Within DFT-r2SCAN, ordered Ge$_{2.5}$Si$_{0.5}$C$_2$ in Imm2 (at 3 GPa) is found to have a lattice constant a of 3.016 Å, a lattice constant b of 3.558 Å, a lattice constant c of 25.25 Å, a density of 5.384 g/cm³, a mean distance to the nearest neighbour of 1.968 Å and a shortest distance from Ge to its first shell of neighbours of 1.908 Å.
CaCu4SbAs in Cmmm (at 6 GPa) was studied in DFT-r2SCAN, where its lattice constant a equals 10.42 Å, its lattice constant b equals 10.72 Å, its lattice constant c equals 3.983 Å, its density equals 7.333 g/cm³, its mean distance to the nearest neighbour equals 2.534 Å and its shortest distance from Cu to its first shell of neighbours equals 2.409 Å.
Within DFT-r2SCAN, Ti$_2$BN in Cmcm (-1.5% uniaxial strain along [010]) is found to have a lattice constant a of 3.158 Å, a lattice constant b of 16.87 Å, a lattice constant c of 3.019 Å, a density of 4.978 g/cm³, a mean distance to the nearest neighbour of 1.946 Å and a shortest distance from Ti to its first shell of neighbours of 1.984 Å.
Within DFT-r2SCAN, SrCu$_4$Sn$_2$ in I4/mcm (+1.2% biaxial strain in the (001) plane) is found to have a lattice constant a of 8.281 Å, a lattice constant c of 7.691 Å, a density of 7.295 g/cm³, a mean distance to the nearest neighbour of 2.634 Å, a shortest distance from Sn to its first shell of neighbours of 2.637 Å and a longest distance from Sn to its first shell of neighbours of 2.754 Å. Experimentally, unstrained SrCu4Sn2 (I4/mcm) has a = 8.176, c = 7.799 Å (single crystal, diffraction).
PdCuIn2 in P-6m2 was studied in DFT-r2SCAN, where its lattice constant a equals 3.152 Å, its lattice constant c equals 8.371 Å, its density equals 9.215 g/cm³ and its mean distance to the nearest neighbour equals 2.765 Å.
C$_8$H$_8$BrNSe$_2$ in P2$_1$ was studied in r2SCAN+D3(BJ), where its lattice constant a equals 4.002 Å, its lattice constant b equals 9.776 Å, its lattice constant c equals 12.99 Å, its density equals 2.327 g/cm³, its mean distance to the nearest neighbour equals 1.252 Å and its β of the conventional cell equals 91.79 °.
Within HSE06+D3, C$_{13}$H$_{10}$N$_4$O$_5$ in C2 (+1.5% biaxial strain in the (010) plane) is found to have a lattice constant a of 21.10 Å, a lattice constant b of 4.633 Å, a lattice constant c of 6.823 Å, a density of 1.564 g/cm³, a mean distance to the nearest neighbour of 1.148 Å and a shortest distance from C to its first shell of neighbours of 1.079 Å. In the lab, C13H10N4O5 (C2) shows a = 20.95, b = 4.712, c = 6.715 Å (single crystal, single-crystal X-ray diffraction, on the paper's own axes).
Ge5Si5C2 in Cm (+2.4% uniaxial strain along [010]) was studied in DFT-r2SCAN, where its lattice constant a equals 18.99 Å, its lattice constant b equals 3.725 Å, its lattice constant c equals 6.397 Å, its density equals 4.091 g/cm³, its mean distance to the nearest neighbour equals 2.146 Å and its shortest distance from Si to its first shell of neighbours equals 1.970 Å.
Within DFT-r2SCAN, anti-CdI2-type dititanium oxide in P$\bar{3}$m1 (+0.5% uniaxial strain along [0001]) is found to have a lattice constant a of 2.954 Å, a lattice constant c of 4.844 Å, a density of 5.070 g/cm³, a mean distance to the nearest neighbour of 2.148 Å, a shortest distance from O to its first shell of neighbours of 2.148 Å and a longest distance from O to its first shell of neighbours of 2.148 Å. Experiment gives unstrained Ti2O (hexagonal, P-3m1) a = 2.959, c = 4.845 Å and a density of 5 g/cm³ (X-ray density).
Within DFT-r2SCAN, ordered Cd$_{0.2}$Hg$_{0.8}$Se$_{0.2}$Te$_{0.8}$ in Imm2 (-1% biaxial strain in the (001) plane) is found to have a lattice constant a of 4.547 Å, a lattice constant b of 22.71 Å, a lattice constant c of 6.566 Å, a density of 7.366 g/cm³, a mean distance to the nearest neighbour of 2.766 Å and a shortest distance from Cd to its first shell of neighbours of 2.688 Å.
ZrNb$_3$Si$_2$ in Fmm2 was studied in DFT-r2SCAN, where its lattice constant a equals 5.153 Å, its lattice constant b equals 8.967 Å, its lattice constant c equals 8.794 Å, its density equals 6.965 g/cm³, its mean distance to the nearest neighbour equals 2.645 Å and its shortest distance from Nb to its first shell of neighbours equals 2.660 Å.
Within DFT-r2SCAN, ordered Mg$_4$PdAg$_2$Sn$_{0.5}$Si$_{0.5}$ in C2/m is found to have a lattice constant a of 15.65 Å, a lattice constant b of 4.610 Å, a lattice constant c of 8.050 Å, a density of 5.711 g/cm³, a mean distance to the nearest neighbour of 2.759 Å and a β of the conventional cell of 99.22 °.
Within DFT-r2SCAN, ScHfN in P$\bar{6}$m2 (at 7.5 GPa) is found to have a lattice constant a of 3.117 Å, a lattice constant c of 10.47 Å, a density of 8.952 g/cm³, a mean distance to the nearest neighbour of 2.342 Å, a shortest distance from N to its first shell of neighbours of 2.170 Å and a longest distance from N to its first shell of neighbours of 2.254 Å.
Mg$_2$InSbN$_4$ in Pmn2$_1$ was studied in DFT-HSE06, where its lattice constant a equals 6.821 Å, its lattice constant b equals 5.937 Å, its lattice constant c equals 5.474 Å, its density equals 5.112 g/cm³ and its mean distance to the nearest neighbour equals 2.032 Å.
Zr6GaSi in P-6m2 was studied in DFT-r2SCAN, where its lattice constant a equals 6.118 Å, its lattice constant c equals 5.002 Å, its density equals 6.607 g/cm³ and its mean distance to the nearest neighbour equals 2.977 Å.
Sr$_4$GaSi$_3$ in Pmm2 (+0.5% uniaxial strain along [001]) was studied in DFT-r2SCAN, where its lattice constant a equals 4.144 Å, its lattice constant b equals 4.785 Å, its lattice constant c equals 11.57 Å, its density equals 3.652 g/cm³, its mean distance to the nearest neighbour equals 2.907 Å and its shortest distance from Ga to its first shell of neighbours equals 2.550 Å.
Bi$_3$SbO$_2$S$_4$ in Cm (at 6 GPa) was studied in DFT-r2SCAN, where its lattice constant a equals 10.59 Å, its lattice constant b equals 3.817 Å, its lattice constant c equals 10.57 Å, its density equals 7.455 g/cm³, its mean distance to the nearest neighbour equals 2.403 Å and its shortest distance from O to its first shell of neighbours equals 2.193 Å.
CoPd5 in P-6m2 (-0.8% biaxial strain in the (0001) plane) was studied in DFT-PBEsol, where its lattice constant a equals 2.691 Å, its lattice constant c equals 13.29 Å, its density equals 11.77 g/cm³, its mean distance to the nearest neighbour equals 2.624 Å, its shortest distance from Co to its first shell of neighbours equals 2.557 Å and its longest distance from Co to its first shell of neighbours equals 2.691 Å.
Within DFT-HSE06, ordered Hg$_{0.5}$Zn$_{0.5}$Se in Cm (+1.5% uniaxial strain along [11-20]) is found to have a lattice constant a of 7.334 Å, a lattice constant b of 4.190 Å, a lattice constant c of 7.303 Å, a density of 6.670 g/cm³, a mean distance to the nearest neighbour of 2.522 Å and a shortest distance from Se to its first shell of neighbours of 2.460 Å.
Within DFT-PBEsol, Cu$_3$PSe$_4$ (copper selenophosphate) in I$\bar{4}$2m is found to have a lattice constant a of 5.465 Å, a lattice constant c of 10.77 Å, a density of 5.551 g/cm³ and a mean distance to the nearest neighbour of 2.327 Å.
perovskite calcium titanate in Pnma was studied in DFT-HSE06, where its lattice constant a equals 5.435 Å, its lattice constant b equals 7.610 Å, its lattice constant c equals 5.354 Å, its density equals 4.077 g/cm³ and its mean distance to the nearest neighbour equals 2.027 Å. As measured, CaTiO3 (Pnma) has a = 5.442, b = 7.64, c = 5.378 Å (298 K, diffraction, on the paper's own axes) and a density of 4 g/cm³ (perovskite, approximate).
Within HSE06+D3, Bi$_3$SbSeTe$_5$ in R3m is found to have a lattice constant a of 4.305 Å, a lattice constant c of 61.55 Å, a density of 7.390 g/cm³, a mean distance to the nearest neighbour of 3.022 Å, a shortest distance from Te to its first shell of neighbours of 2.989 Å and a longest distance from Te to its first shell of neighbours of 3.245 Å.
Within DFT-r2SCAN, LiLa2NbO6 in P21/c (-0.5% uniaxial strain along [001]) is found to have a lattice constant a of 5.611 Å, a lattice constant b of 5.784 Å, a lattice constant c of 9.653 Å, a density of 6.126 g/cm³, a mean distance to the nearest neighbour of 2.082 Å and a shortest distance from La to its first shell of neighbours of 2.387 Å. As measured, LiLa2NbO6 (P21/c) has a = 5.603, b = 5.763 Å (3.5 K, neutron powder diffraction, on the paper's own axes).
Within DFT-PBEsol, scheelite gadolinium niobate (-1.2% biaxial strain in the (001) plane) is found to have a lattice constant a of 5.158 Å, a lattice constant c of 11.12 Å, a density of 7.054 g/cm³, a mean distance to the nearest neighbour of 1.945 Å, a shortest distance from Nb to its first shell of neighbours of 1.868 Å and a longest distance from Nb to its first shell of neighbours of 1.868 Å.